Simulation summary

1. CsRbAu2Te2Se4 (C2), +0.5% uniaxial strain along [100]: HSE06 hybrid DFT theoretical E_gap 1.8 eV
2. SnGe3C6 (I-4m2): MACE-MPA-0 (machine-learned potential) (remark: without LO-TO splitting) highest Γ-point phonon frequency 791 cm^-1
3. Rb2NaInBr4 (P2/m): PET-OMat-S (machine-learned potential) atomic volume 38 Å^3/atom
4. Ag2PbBr4 (C2/m), -0.75% biaxial strain in the (010) plane: DFT (PBEsol) (remark: doubtful) atomic volume 31 Å^3/atom
5. Ba2TeSe2S (P1): optB88-vdW (remark: doubtful: the k-mesh, or the interpolation on it, may be too coarse) theoretical E_gap 0.3 eV
6. InVO4 (I41/a), on the lattice of ScVO4: HISS theoretical E_gap 4.1 eV
7. Ta5Hg (P4/mmm): MACE-MPA-0 (machine-learned potential) atomic volume 19 Å^3/atom
8. Ni5SbTe2 (I4/mmm), at 8 GPa: LDA (VWN) D(E) averaged from about 0.2 eV below to about 0.2 eV above EF 0.684 states/eV per atom
9. LiNbO3-type MgTiO3: rigid-ion Morse (force field) atomic volume 10 Å^3/atom; vs measured: MgTiO3 (R-3): volume 10.25 Å³/atom (diffraction)
10. InAlO3 (R3c): PET-OMat-S (machine-learned potential) atomic volume 11 Å^3/atom
11. Mg3Zr2TiPd6 (Immm): DFT (PBEsol) D(E) averaged from about 0.4 eV below to about 0.4 eV above EF 0.716 states/eV per atom, largest normal-mode wavenumber at the simulation cell's Brillouin-zone center 289.4 cm^-1, ΔE_mix vs. Fm-3m MgZrPd2 and Fm-3m MgTiPd2 1.866 meV atom⁻¹
12. LuSbTe (I4/mmm): rev-vdW-DF2 atomic volume 28 Å^3/atom
13. Hf2N (I41/amd): HSE06 hybrid DFT atomic volume 16 Å^3/atom
14. CaGaAlSe2S2 (P21), -0.8% biaxial strain in the (010) plane: r2SCAN meta-GGA (remark: without LO-TO splitting) highest Γ-point phonon frequency 449 cm^-1
15. MoRu (Pmmn): HSEsol D(E) averaged from about 0.4 eV below to about 0.4 eV above EF 0.724 states/eV per atom
16. B2NP (P-4m2), at 2 GPa: HSE06 hybrid DFT theoretical minimum direct band gap 2.221 eV
17. CoGe2 (Cmce), +3.6% shear strain between [001] and [100]: DFT-LDA D(E) averaged from about 0.4 eV below to about 0.4 eV above EF 0.476 states/eV per atom
18. CsK2LiCl4 (Cmmm): rev-vdW-DF2 bulk elastic modulus 19 GPa
19. Ti4AlN2S (P-6m2), on the lattice of Ti4AlC2S: DFT (PBEsol) D(E) averaged from about 0.2 eV below to about 0.2 eV above EF 0.517 states/eV per atom
20. ZnAsS3 (C2/m), +1% biaxial strain in the (001) plane: mBJ theoretical minimum direct band gap 2.591 eV
21. AgAl2S3I (Cm): DFT (PBEsol) average electron effective mass 0.24 m_e
22. ZrTi5W2Zn4 (I4/mmm): HSE06 hybrid DFT ΔHf -0.1 eV atom⁻¹
23. FrCs3Br4 (Cmmm), -0.75% biaxial strain in the (010) plane: r2SCAN+D3(BJ)-ATM atomic volume 48 Å^3/atom
24. beta-Li3N: GAM atomic volume 9 Å^3/atom; vs measured: Li3N (P6/mmm): volume 11.36 Å³/atom (diffraction)
25. W2InGaO8 (Imm2): DFT (PBEsol) (remark: without LO-TO splitting) highest Γ-point phonon frequency 761 cm^-1
26. TiCoIrAl (Pmmm): LAK (remark: doubtful: it includes the strain energy of another functional's geometry) ΔHf -0.8 eV atom⁻¹
27. Zr6CSb (R-3): r2SCAN meta-GGA ab-plane electron-phonon resistivity at 300 K 67.06 μΩ cm, 300 K lattice-scattering resistivity along c 56.91 μΩ cm, electron-phonon interaction constant lambda 0.276, electron mean free path at 300 K 5.203 nm
28. MgTiF6 (Fm-3m): RS-DDH+SOC theoretical minimum direct band gap 9.811 eV
29. Al4P2AsSb (R3m): vdW-DF-cx theoretical E_gap 0.3 eV
30. Cd3ZnSe3Te (Pm), -0.8% biaxial strain in the (010) plane: HSE06 hybrid DFT theoretical E_gap 1.6 eV
31. SnGeSi6 (P-42m), +2.4% biaxial strain in the (001) plane, other dimensions held: PET-OMAD-S (machine-learned potential) strain energy per atom 13.00 meV atom⁻¹, average in-plane stress (tensile positive) 3.772 GPa
32. Mo2Si2C (P63/mmc): BEEF-vdW theoretical E_gap 0.0 eV